Computed values

Calculations on CoPtFeMn (space group P4mm, tetragonal) with PBEsol yield a density of states within about 0.2 eV of the Fermi level of 0.725 states/eV per atom, a mean Fermi velocity of 3.028 10⁵ m/s, a spin polarisation near the Fermi level of -53.73 % and a largest spin moment on one atom of 3.449 μB.
Calculations on fcc copper (+2.4% uniaxial strain along [111]) with PBE yield a density of states within about 0.2 eV of the Fermi level of 0.292 states/eV per atom, a mean Fermi velocity of 10.99 10⁵ m/s, an energy relative to the unstrained cell of 4.062 meV/atom and a uniaxial stress, positive in tension of 4.225 GPa.
Calculations on ruthenium diselenide (space group P-3m1, trigonal) with LDA (VWN) yield a density of states within about 0.2 eV of the Fermi level of 1.240 states/eV per atom and a mean Fermi velocity of 2.882 10⁵ m/s.
Calculations on rock salt scandium mononitride (space group Fm-3m, cubic) (-3% biaxial strain in the (001) plane) with PBEsol yield a density of states within about 0.2 eV of the Fermi level of 0.036 states/eV per atom, an energy relative to the unstrained cell of 34.59 meV/atom and a mean in-plane stress, positive in tension of -17.56 GPa.
Calculations on PdFe<sub>2</sub> (space group I4/mmm, tetragonal) with PBE yield a density of states within about 0.2 eV of the Fermi level of 0.803 states/eV per atom, a mean Fermi velocity of 3.540 10⁵ m/s, a spin polarisation near the Fermi level of -61.13 % and a largest spin moment on one atom of 2.761 μB.
Calculations on SrRuO3 (space group I4/mcm) with PBE yield a density of states within about 0.2 eV of the Fermi level of 0.437 states/eV per atom, a spin polarisation near the Fermi level of -35.99 % and a largest spin moment on one atom of 1.316 μB. In the lab, SrRuO3 (perovskite, Pnma) shows an ordered moment of 1.4 μB (for Ru, neutron diffraction).
Calculations on ZnSiSb2 (space group R3m) with PBE yield a density of states within about 0.2 eV of the Fermi level of 0.225 states/eV per atom, a mean Fermi velocity of 4.490 10⁵ m/s, a shear modulus (Hill average) of 17.89 GPa, a Young's modulus (Hill average) of 47.55 GPa, an elastic constant C11 of 71.85 GPa and an elastic constant C12 of 46.93 GPa.
Calculations on Ru<sub>3</sub>Pt (space group R-3m, rhombohedral) with WC yield a density of states within about 0.2 eV of the Fermi level of 1.000 states/eV per atom and a mean Fermi velocity of 5.177 10⁵ m/s.
Calculations on Al<sub>6</sub>Cu<sub>2</sub>Ir (space group P2/m, monoclinic) with r2SCAN+rVV10 yield a density of states within about 0.2 eV of the Fermi level of 0.312 states/eV per atom.
Calculations on NiAgCu2 (space group P21/m) (-3% biaxial strain in the (010) plane, other dimensions held) with LDA+SOC yield a density of states within about 0.2 eV of the Fermi level of 0.458 states/eV per atom.
Calculations on NiRuGeSi (space group Pm, monoclinic) (-3% biaxial strain in the (001) plane, other dimensions held) with LDA (remark: doubtful) yield a density of states within about 0.2 eV of the Fermi level of 0.296 states/eV per atom.
Calculations on Zn<sub>2</sub>SrGe<sub>2</sub> (space group I4/mmm, tetragonal) with PBEsol yield a density of states within about 0.2 eV of the Fermi level of 0.236 states/eV per atom.
With PBEsol, we obtain for Au<sub>5</sub>Ag<sub>3</sub> (space group I4/mmm, tetragonal) (remark: doubtful: the k-mesh, or the interpolation on it, may be too coarse) a density of states within about 0.2 eV of the Fermi level of 0.282 states/eV per atom.
Calculations on mercury(I) iodide (space group Pm-3m, cubic) with rev-vdW-DF2 yield a density of states within about 0.2 eV of the Fermi level of 0.335 states/eV per atom, a mean Fermi velocity of 8.508 10⁵ m/s and an energy relative to the I4/mmm structure of 218.3 meV/atom.
With PBE, we obtain for Sn<sub>2</sub>CSi (space group R3m, rhombohedral) (+1% biaxial strain in the (0001) plane, other dimensions held) a density of states within about 0.2 eV of the Fermi level of 0.199 states/eV per atom, a mean Fermi velocity of 3.775 10⁵ m/s, an energy relative to the unstrained cell of 1.770 meV/atom and a mean in-plane stress, positive in tension of 1.518 GPa.
With TPSS, we obtain for TiZr<sub>2</sub>N<sub>3</sub> (space group Immm, orthorhombic) a density of states within about 0.2 eV of the Fermi level of 0.390 states/eV per atom.
Calculations on an isolated sheet of Bi<sub>3</sub>Se<sub>4</sub> with PBE yield a density of states within about 0.2 eV of the Fermi level of 0.345 states/eV per atom.
With r2SCAN, we obtain for rhombohedral Sb (space group R-3m) (at 2 GPa) (remark: doubtful) a density of states within about 0.2 eV of the Fermi level of 0.081 states/eV per atom.
Calculations on MgCeLuGe2 (space group Cmmm) with PBE yield a density of states within about 0.2 eV of the Fermi level of 1.328 states/eV per atom, a spin polarisation near the Fermi level of 64.80 % and a largest spin moment on one atom of 0.472 μB.
With LDA, we obtain for FeScGe (space group P-62m, hexagonal) a density of states within about 0.2 eV of the Fermi level of 1.151 states/eV per atom, a spin polarisation near the Fermi level of -52.89 % and a largest spin moment on one atom of 1.648 μB. In experiments on it, the ordered moment is 0.53 μB (hexagonal Fe2P-type, single crystal, for Fe, 4 K, single-crystal neutron diffraction).
Calculations on ScTaFeCo (space group P4mm) with PBE yield a density of states within about 0.2 eV of the Fermi level of 0.603 states/eV per atom, a mean Fermi velocity of 2.938 10⁵ m/s, a spin polarisation near the Fermi level of 59.20 % and a largest spin moment on one atom of 0.811 μB.
With SCAN, we obtain for ordered Sn<sub>0.25</sub>Si<sub>0.75</sub> (space group Pmma, orthorhombic) (on the lattice of GeSi3) a density of states within about 0.2 eV of the Fermi level of 0.088 states/eV per atom.
Calculations on MoV<sub>4</sub>Ta (space group F-43m, cubic) with PBEsol (remark: doubtful) yield a density of states within about 0.2 eV of the Fermi level of 0.462 states/eV per atom.
Calculations on ZrHfCl6 (space group P-31m) with rev-vdW-DF2 (remark: doubtful) yield a density of states within about 0.2 eV of the Fermi level of 0.280 states/eV per atom.